DFT results

Task: estimate the PET-OMat-S (machine-learned potential) result for Fe9Hf2Sc (space group R-3m, rhombohedral).
Answer: volume per atom 13.5 Å^3/atom

Task: estimate the EAM (force field) result for Al10TiTa (space group R-3, rhombohedral) ((11-20) biaxial strain, ε = -1%).
Answer: volume per atom 16.9 Å^3/atom

Task: estimate the rev-vdW-DF2 result for Re2W2S5Te3 (space group P3m1, trigonal) ((0001) biaxial strain, ε = -2%).
Answer: volume per atom 19.4 Å^3/atom

Task: estimate the PET-MAD-S 1.6 (machine-learned potential) result for Hf4GaGeB2 (space group P-6m2).
Answer: volume per atom 17.1 Å^3/atom

Q: What does LDA give for GaSc4C2Sb (space group P-6m2, hexagonal)?
A: The volume per atom is 16.7 Å^3/atom.

Task: estimate the PBEsol result for SnZr2 (space group I4/mcm, tetragonal).
Answer: volume per atom 22.2 Å^3/atom

Q: What does HSE06 give for SnPb7Se8 (space group Fm-3m, cubic) ((001) biaxial strain, ε = -0.5%)?
A: The volume per atom is 28.8 Å^3/atom.

Q: What does PBEsol give for RuNi3Cu4 (space group Cmm2)?
A: The volume per atom is 11.3 Å^3/atom.

Q: What does PET-OMat-S+D3(BJ) (machine-learned potential) give for Li2TeCl6 (space group P-31m, trigonal) (67% unlike-species pairs, P-31m ordering)?
A: The volume per atom is 23.1 Å^3/atom.

Task: estimate the MACE-MPA-0 (machine-learned potential) result for La2MgBaO5 (space group Immm, orthorhombic).
Answer: volume per atom 15.8 Å^3/atom

Task: estimate the r²SCAN result for Ti5Ni2Si2Ge2 (space group P3m1).
Answer: volume per atom 15.2 Å^3/atom

Task: estimate the PET-MAD-S 1.6 (machine-learned potential) result for SiGe5O12 (space group Cm, monoclinic) (at 1.5 GPa).
Answer: volume per atom 13.8 Å^3/atom

Task: estimate the MACE-MPA-0 (machine-learned potential) result for Ga7P2As2Sb3 (space group R3m).
Answer: volume per atom 25.4 Å^3/atom

Q: What does PET-OMat-S (machine-learned potential) give for A15 SnZr3?
A: The volume per atom is 22.4 Å^3/atom.
In experiments on SnZr3 (Pm-3n), the volume is 22.31 Å³/atom (diffraction).

Q: What does SOGGA give for MgAu4Ca5 (space group P4/mmm, tetragonal) (uniaxial strain ε = +2.4% along [001])?
A: The volume per atom is 24.2 Å^3/atom.

Q: What does r²SCAN give for ordered TaGa0.75Al0.25 (space group Pmm2, orthorhombic) (uniaxial strain ε = +1.5% along [001])?
A: The volume per atom is 16.3 Å^3/atom.

Q: What does PBEsol give for AlB2-type CrB2?
A: The volume per atom is 7.4 Å^3/atom.
Experiment gives it a volume of 7.82 Å³/atom (diffraction).

Q: What does r²SCAN give for Sc2SbSe (space group R-3m, rhombohedral) ((11-20) biaxial strain, ε = -1.2%)?
A: The volume per atom is 22.5 Å^3/atom.

Q: What does HSE06 give for Mo5AlTi (space group Fmm2, orthorhombic)?
A: The volume per atom is 15.4 Å^3/atom.

Task: estimate the PET-MAD-S 1.6 (machine-learned potential) result for Sn5STe4 (space group Imm2) (+3% biaxial strain in the (100) plane).
Answer: volume per atom 32.9 Å^3/atom

Task: estimate the PBEsol result for NbGeO4 (space group Cmmm, orthorhombic) ((001) biaxial strain, ε = -2%).
Answer: volume per atom 10.3 Å^3/atom

Q: What does MACE-MPA-0 (machine-learned potential) give for Pb3Zn2CdS3Se3 (space group Cm)?
A: The volume per atom is 29.2 Å^3/atom.

Task: estimate the PBEsol result for AlGa2PAs2 (space group Imm2, orthorhombic) ((010) biaxial strain, ε = -2%).
Answer: volume per atom 21.3 Å^3/atom

Q: What does rMS-RPBEl give for AgAcSeO6 (space group P312, trigonal)?
A: The volume per atom is 14.4 Å^3/atom.

Q: What does MACE-MPA-0 (machine-learned potential) give for CuCo6Ta (space group P4/mmm, tetragonal)?
A: The volume per atom is 11.8 Å^3/atom.

Task: estimate the EAM (force field) result for L12 AgPt3 (uniaxial strain ε = -1% along [110]).
Answer: volume per atom 15.0 Å^3/atom
As measured, unstrained AgPt3 (Pm-3m) has a volume of 14.83 Å³/atom (diffraction).

Task: estimate the PET-MAD-S 1.6 (machine-learned potential) result for VCoO4 (space group Cmmm, orthorhombic) ((100) biaxial strain, ε = -2%).
Answer: volume per atom 8.7 Å^3/atom

Task: estimate the MACE-MPA-0 (machine-learned potential) result for CuCoS2 (space group P63/mmc).
Answer: volume per atom 16.0 Å^3/atom

Task: estimate the HSE06 result for Zn5Hg3S6Te2 (space group P3m1, trigonal).
Answer: volume per atom 24.3 Å^3/atom

Q: What does HSE06+D3 give for Ga2Mg2S5 (space group P-3m1, trigonal) ((0001) biaxial strain, ε = -2%)?
A: The volume per atom is 19.4 Å^3/atom.

Task: estimate the rVV10 result for C5H2BrI2N (space group P21/c).
Answer: volume per atom 18.0 Å^3/atom
Experimentally, it has a volume of 18.93 Å³/atom (299 K, diffraction).

Q: What does PBEsol give for V3Al (space group Cmcm)?
A: The volume per atom is 13.4 Å^3/atom.